First-principles data

We ran PBE+D3(BJ) on MgCdZn2Te4 (Cm) (remark: doubtful: it includes the strain energy of another functional's geometry) and found that its formation energy from the elements is -0.46 eV/atom. When the tungsten titanium nitride WTiN2 (P-3m1) is calculated with DFT-PBE, the formation energy from the elements is -0.89 eV/atom. When ordered Sn0.5Si0.5O2 (Fmmm) is calculated with DFT (r2SCAN), the formation energy from the elements is -2.15 eV/atom. We ran DFT (r2SCAN) on In2GaAl2P2As3 (Pm) (remark: doubtful: it includes the strain energy of another functional's geometry) and found that its formation energy from the elements is -0.50 eV/atom. We ran DFT-PBEsol on Ge4S2SeTe (Pm) (remark: doubtful: it includes the strain energy of another functional's geometry) and found that its formation energy from the elements is -0.20 eV/atom. When CaMgSi2O6 (R-3) is calculated with PBE+D4 (remark: doubtful: it includes the strain energy of another functional's geometry), the formation energy from the elements is -2.89 eV/atom. As measured, CaMgSi2O6 (diopside, C2/c) has a formation enthalpy of -3206.2 kJ/mol (298 K). When the zirconium titanium niobium nitride ZrTiNb2N4 (C2/m) is calculated with PET-MAD-S 1.6 (machine-learned potential), the formation energy from the elements is -1.57 eV/atom. When the zirconium telluride ZrTe2 (P-3m1) is calculated with DFT (LDA) (remark: doubtful: it includes the strain energy of another functional's geometry), the formation energy from the elements is -0.90 eV/atom. In experiments on it, the formation enthalpy is -294.1 kJ/mol (powder, 298.15 K, fluorine combustion calorimetry).